Calculated properties

According to vdW-DF2, yttrium chromate(V) [I4$_{1}$/amd] has a computed bandgap of 0.00 eV.
At the r2SCAN0 level, ZrTe$_{3}$O$_{8}$ [Ia$\bar{3}$] shows a V/N of 15.2 Å3/atom. Experiment gives it a volume of 15.06 Å³/atom (293 K, diffraction).
At the r2SCAN level, Pb$_{3}$Bi(PO$_{4}$)$_{3}$ [Cc] shows an a of 10.425 Å, a cell parameter along the b axis of 14.717 Å, a cell parameter along the c axis of 9.014 Å and an interaxial angle β of 125.26 °.
According to rVV10, Mg2Si [Fm-3m] has an a of 6.359 Å. In experiments on it, a = 6.338 Å (antifluorite, 298 K).
At the revTPSS level, Cu3Mg(OH)6Cl2 [P-3m1] shows a longitudinal sound speed c$_{l}$ of 4.93 km s⁻¹, a transverse speed of sound of 2.80 km s⁻¹ and a Debye temp. of 414 K.
At the rev-vdW-DF2, Reuss's bound, as under hydrostatic pressure level, elemental bismuth-I shows a bulk modulus B of 32 GPa. In experiments on it, the bulk modulus is 31.3 GPa (cast).
According to r2SCANh, mohite (dicopper tin trisulfide) has an a of 6.639 Å, a cell parameter along the b axis of 11.503 Å, a cell parameter along the c axis of 6.658 Å and an interaxial angle β of 109.56 °. Measurements on Cu2SnS3 (Cc) find a = 6.653, b = 11.537, c = 6.665 Å (single crystal, single-crystal X-ray diffraction, on the paper's own axes).
According to B3LYP, barium zinc diphosphate [P$\bar{1}$] has an E$_{f}$ of -2.59 eV per atom.
At the r2SCAN level, CsYZnSe$_{3}$ [Cmcm] shows an a of 4.156 Å, a cell parameter along the b axis of 16.064 Å and a cell parameter along the c axis of 10.977 Å. As measured, CsYZnSe3 (Cmcm) has a = 4.141, b = 15.815, c = 10.928 Å (153 K, diffraction, on the paper's own axes).
According to PBEsol, Rh2FeSn [I4/mmm] has a cell parameter along the c axis of 7.017 Å. Experimentally, it has a = 4.15, c = 6.912 Å (tetragonally distorted Heusler, 293 K).
According to HSE06, CsTmZnTe$_{3}$ [Cmcm] has an a of 4.393 Å, a cell parameter along the b axis of 17.209 Å and a cell parameter along the c axis of 11.598 Å. In the lab, CsTmZnTe3 (Cmcm) shows a = 4.347, b = 16.712, c = 11.516 Å (153 K, diffraction, on the paper's own axes).
At the SCAN level, Ti$_{2}$InC MAX phase shows an a of 3.125 Å and a cell parameter along the c axis of 14.057 Å. Experimentally, Ti2InC (P63/mmc) has a = 3.133, c = 14.1 Å (211 MAX phase, hexagonal, powder, 300 K, synchrotron XRD).
According to LAK, LaAu2Ge2 [I4/mmm] has an a of 4.538 Å and a cell parameter along the c axis of 10.690 Å. When LaAu2Ge2 (I4/mmm) is measured, a = 4.422, c = 10.45 Å (ThCr2Si2-type tetragonal, 300 K, powder XRD).
At the r2SCAN level, alpha-germanium monoselenide shows a high-frequency dielectric constant of 11.1.
At the rVV10 level, Mg3Sb2 [P-3m1] shows a V/N of 27.0 Å3/atom. As measured, Mg3Sb2 (P-3m1) has a volume of 26.18 Å³/atom (diffraction).
According to PBE0, dolomite (calcium magnesium dicarbonate) has a V/N of 10.7 Å3/atom. In experiments on it, the volume is 10.67 Å³/atom (297 K, diffraction).